First-principles data

[HSE06 hybrid DFT] magnesium hexafluorosilicate in I4/m: calculated least direct gap = 10.01 eV, density = 2.84 g/cm³, energy above competing phases = -40 meV/atom
[HSE06 hybrid DFT] CoNi3O4 in R-3m: calculated least direct gap = 4.37 eV
[HSE06 hybrid DFT] γ-silver tungstate: calculated least direct gap = 3.36 eV, calculated band gap with spin-orbit coupling = 3.28 eV, density = 7.32 g/cm³, energy above competing phases = 8 meV/atom; vs observed: band gap 3.21 eV (powder, diffuse reflectance); Ag2WO4 (high-temperature, Pnn2): density 7.88 g/cm³
[HSE06 hybrid DFT] Li2SeBr6 in R-3: calculated least direct gap = 3.23 eV
[HSE06 hybrid DFT] α-magnesium bismuthide: calculated least direct gap = 0.31 eV
[HSE06 hybrid DFT] TaLu3O7 in Amm2: calculated least direct gap = 5.03 eV
[HSEsol] MgCsAs in P63/mmc: calculated least direct gap = 1.31 eV, density = 3.83 g/cm³, energy above competing phases = 168 meV/atom
[HSE06 hybrid DFT] La2MgZrO6 in P21/c: calculated least direct gap = 5.94 eV
[HSE06 hybrid DFT] InTlCs2F6 in C2/m: calculated least direct gap = 5.95 eV
[r2SCAN+U] RbCoO2 in Pnma: calculated least direct gap = 1.58 eV
[HSE06 hybrid DFT] HgSb2O6 in P-31m: calculated least direct gap = 2.97 eV
[DFT (PBE)] EuBaCs2Cl6 in Cmc21: calculated least direct gap = 0.73 eV
[HSE06 hybrid DFT] TiRa4Si3O12 in P1: calculated least direct gap = 5.48 eV, density = 5.75 g/cm³, energy above competing phases = 19 meV/atom
[r2SCAN meta-GGA] sodium hexafluorophosphate in P42/mcm: calculated least direct gap = 8.15 eV
[r2SCAN+U] vanadium dioxide in Pca21: calculated least direct gap = 0.71 eV
[HSE06 hybrid DFT] Na2(HSO4)2·H2O in P1: calculated least direct gap = 7.39 eV
[HSE06 hybrid DFT] magnesium indium sulfide in R-3m: calculated least direct gap = 2.06 eV, density = 3.60 g/cm³; vs observed: MgIn2S4 (spinel, Fd-3m): density 4.132 g/cm³ (X-ray density)
[HSE06+D3] AuKCO3 in Pmma: calculated least direct gap = 1.85 eV, density = 5.52 g/cm³, energy above competing phases = 22 meV/atom
[DFT (PBE)] boron phosphate in C2221: calculated least direct gap = 6.71 eV
[HSE06 hybrid DFT] TaKSiS5 in P-1: calculated least direct gap = 1.64 eV
[HSE06 hybrid DFT] RhLi2F7 in C2/c: calculated least direct gap = 2.03 eV
[HSE06 hybrid DFT] NaInSe2 in P63/mmc: calculated least direct gap = 1.92 eV
[HSE06 hybrid DFT] Rb2SnC2O6 in R-3m: calculated least direct gap = 4.22 eV
[HSE06 hybrid DFT] strontium oxide in Cm: calculated least direct gap = 2.24 eV; vs observed: SrO (Fm-3m): smallest direct gap 5.79 eV (at X, at an unstated temperature, by optical measurements, on a single crystal)